DFT results

* rock-salt InSe [Fm-3m]: PBE+D3(BJ) theoretical E_gap 0.00 eV; vs expt.: InSe (phase not stated): band gap = 1.3 eV (300 K)
* bcc K(111) surface, 7.6 Å film: GGA-PBEsol theoretical E_gap 0.00 eV; vs expt.: bulk K (bcc, Im-3m): band gap = 0 eV (a metal, no gap)
* SnSi2N4(010) surface [P2_1/m, no. 11], 6.1 Å film: GGA-PBEsol ionization energy 5.95 eV
* NiCu3(11-20) surface [R-3m, no. 166], 6.2 Å film: MEAM (force field) surface energy 1.53 J/m²
* Al3InSb3As [R3m, no. 160]: MACE-MPA-0 (machine-learned potential) isotropic shear modulus μ (Hill approximation) 23.71 GPa, polycrystalline Young's modulus (Hill) 61.61 GPa, highest phonon frequency at q = 0 for the cell used in the calculation 295.1 1/cm, mixing energy relative to Al3InSb4 and Al3InAs4 in the P-43m structure 19.44 meV/atom
* CaCdF4(100) surface [Pmmn, no. 59], 5.8 Å film: GGA-PBE ionization energy 6.77 eV
* TiWMoNi [F-43m], (110) surface, 4.4 Å film: GGA-PBE mean distance to the closest neighbouring atom 2.493 Å, slab thickness between the outermost nuclei 2.325 Å, minimum nearest-neighbour distance 2.446 Å
* orthorhombic NiSi(001) surface [Pnma, no. 62], 8.3 Å film: SevenNet-l3i5 (machine-learned potential) surface energy 1.65 J/m²
* YAl2 [I4_1/amd, no. 141]: LAK (remark: doubtful) N(E) within ~0.4 eV of E_F 0.444 states/eV per atom
* In2CS(11-20) surface [P3m1, no. 156], 3.8 Å film: GGA-PBEsol CBM depth below vacuum 4.08 eV
* HfTiSe4 [P-3m1, no. 164], neutral Ti antisite on the Hf site, 24-atom cell: r²SCAN N(E) within ~0.4 eV of E_F 0.188 states/eV per atom
* Cu3Au-type TiZn3(111) surface, 8.9 Å film: DFT-LDA (remark: doubtful: it includes the strain energy of another functional's geometry) surface energy 1.74 J/m²
* IrCo2 [C2/c], (001) surface, 8.3 Å film: GGA-PBE net magnetization 1.28 μB/atom
* In2SeS [P-3m1, no. 164], neutral In antisite on the S site, under -1.5% of biaxial strain in the (0001) plane, 32-atom cell, from the pure elements: PBE+D3(BJ) defect formation energy 3.09 eV
* AgAuS(100) surface [Cmcm, no. 63], 4.5 Å film: PET-OMat-S+D3(BJ) (machine-learned potential) surface energy 0.47 J/m²
* D019 MgCd3(0001) surface, 10.0 Å film: GGA-PBEsol electron work function 4.07 eV
* NbWSi4(100) surface [Cmmm, no. 65], 9.1 Å film: GGA-PBE theoretical E_gap 0.00 eV
* InCl [Cmcm, no. 63]: mBJ theoretical largest E_g near the Fermi energy 1.486 eV, theoretical HOMO-LUMO energy gap ΔE_HL 1.486 eV
* Ga [Cmce]: r2SCAN+D3(BJ) N(E) within ~0.2 eV of E_F 0.183 states/eV per atom
* NaNO2 [Imm2], (110) surface, 12.1 Å film: MACE-MPA-0 (machine-learned potential) surface energy 0.19 J/m²
* Hg3B2O6 [R-3c, no. 167]: PBE+D3(BJ) cell parameter a 9.029 Å, length of lattice vector c 13.26 Å, mass per unit volume 7.655 g/cc, mean distance to the closest neighbouring atom 1.568 Å, mean interlayer spacing ⟨d⟩ 2.210 Å; vs expt.: a = 8.894, c = 13.052 Å (293 K, diffraction)
* Ge3SSeTe [Cm, no. 8]: GGA-PBE cell length b 4.016 Å, length of lattice vector c 9.801 Å, mass per unit volume 5.172 g/cc, mean distance to the closest neighbouring atom 2.622 Å, angle β between the conventional lattice vectors a and c 92.55 deg, minimum nearest-neighbour distance 2.503 Å
* KNaY4Cu2S8 [Amm2, no. 38]: GGA-PBE harmonic mean of the directional hole effective masses 0.683 m₀
* GeSSe [P3m1, no. 156], nanosheet, 1 layer: HSE (remark: doubtful) CBM depth below vacuum 5.29 eV